Al2N (R-3m, no. 166) / r2SCAN+D3(BJ) (remark: without LO-TO splitting) / highest optical phonon frequency at Γ 610 cm⁻¹
BaLaNO (R3m, no. 160), +1.5% (10-10) biaxial strain / AM05 / mean atomic volume 20 A^3/atom
Cu2InGaTe4 (I-42m, no. 121), +0.5% (001) biaxial strain / HSE06 / theoretical bandgap 0.8 eV [experimental value: Cu2InGaTe4 (alloy, I-42d): band gap 1.27 eV (film, optical absorption)]
Mo2RuIr5Al4 (I4/mmm, no. 139), uniaxial strain ε = -0.8% along [100] / HSE06 / theoretical bandgap 0.0 eV
Ti3Ru (Pm-3n, no. 223) / PET-OMAD-S (machine-learned potential) (remark: doubtful: the cell is unstable against strain in DFT) / longitudinal acoustic velocity (polycrystalline average) 4.938 km s⁻¹ / transverse acoustic velocity vT in polycrystalline form 1.460 km s⁻¹ / Debye characteristic temperature from elastic data 200.0 K
Hf2Ta3Pt (R-3m, no. 166) / HSE06 / bulk modulus B 187 GPa
SrPbS2 (R-3m, no. 166) / PET-OMat-S (machine-learned potential) / mean atomic volume 28 A^3/atom
SnSi3 (R3m, no. 160), -0.8% (0001) biaxial strain / SevenNet-l3i5 (machine-learned potential) / energy difference ΔE with respect to the unstrained lattice 1.184 meV per atom / mean in-plane stress (negative in compression) -0.993 GPa
Ti5V3 (P4/mmm) / r2SCAN+SOC / mean atomic volume 16 A^3/atom
InAl4Sb5 (I-4m2, no. 119), -2.4% biaxial (001) strain at constant perpendicular cell length / PET-OMAD-S (machine-learned potential) / energy difference ΔE with respect to the unstrained lattice 12.28 meV per atom / mean in-plane stress (negative in compression) -2.886 GPa
ScTa5 (Cmmm, no. 65), constrained to the ScMo5 lattice / PBEsol / electron-phonon coupling parameter 1.388 / mean free path le of conduction electrons at 300 K 1.782 nm
Ga2AlP2As (P-3m1, no. 164), under an applied pressure of 1.5 GPa / MACE-MPA-0 (machine-learned potential) (remark: without LO-TO splitting) / highest optical phonon frequency at Γ 242 cm⁻¹
RuTi2 (I4/mmm, no. 139) / r2SCAN / c13 105.5 GPa / c33 281.9 GPa / c44 81.34 GPa / νH 0.285 / longitudinal acoustic velocity (polycrystalline average) 6.387 km s⁻¹ / transverse acoustic velocity vT in polycrystalline form 3.504 km s⁻¹
Ba2CdTeO6 (R-3), +3.6% biaxial strain in the (0001) plane / r2SCAN+D3(BJ)-ATM / mean atomic volume 15 A^3/atom
ZnCdGa4O8 (C2/m), +3.6% shear strain between [001] and [010] / r2SCAN / energy difference ΔE with respect to the unstrained lattice 2.379 meV per atom / shear stress τ 1.956 GPa
Hf3N (P6_322, no. 182) / r2SCAN / crystallographic density Dx 13.13 g/cm³ / avg. NN distance rNN 2.234 angstrom / a 5.563 angstrom / cell length c 5.185 angstrom / ⟨dNN⟩ (Hf site, 2-fold coordination) 2.234 angstrom
CoNiGaHg (Pmmm, no. 47) / r2SCAN / mean atomic volume 13 A^3/atom
TaIrGe (P-6m2), on the lattice of HfIrGe / PBEsol / bulk resistivity at room temperature 31 uOhm cm
3R-WS2 (R3m) / HSE06+D3 / theoretical bandgap 1.7 eV [experimental value: optical gap 2.07 eV (3R)]
Co2Al2Si (P-3m1, no. 164), uniaxial strain ε = -1% along [0001] / HSE06 / average DOS within approximately ±0.2 eV of the Fermi level 0.428 states/eV per atom / energy difference ΔE with respect to the unstrained lattice 0.985 meV per atom / uniaxial stress σ (positive in tension) -2.721 GPa
BiSbV2O8 (P2, no. 3) / HSE06 / highest Γ-point phonon frequency of the simulation cell 941.0 cm⁻¹ / ΔE_mix vs. C2 BiVO4 and C2 SbVO4 4.545 meV per atom
PtAuAg2 (P4mm, no. 99) / MACE-MPA-0 (machine-learned potential) / minimum optical phonon frequency ω_min at the Γ point (imaginary modes negative) 65.47 cm⁻¹
Pd6AgAu3In2 (Cm, no. 8) / PET-MAD-S 1.6 (machine-learned potential) / formation energy from the elements -0.3 eV atom⁻¹
MgAgI3 (R-3, no. 148) / r2SCAN+D3(BJ) / harmonic average of the effective mass of holes over crystal directions 0.745 m₀